Compound  Symmetry  System  Theory  Volume [Å³/atom]  measured
alpha-Ta2C  P-3m1  -1% biaxial strain in the (0001) plane  PBEsol  13.4  unstrained Ta2C (P-3m1): volume 13.77 Å³/atom (293 K, diffraction)
N8 Nb7 Zr1  #47  -  PBEsol  10.6  -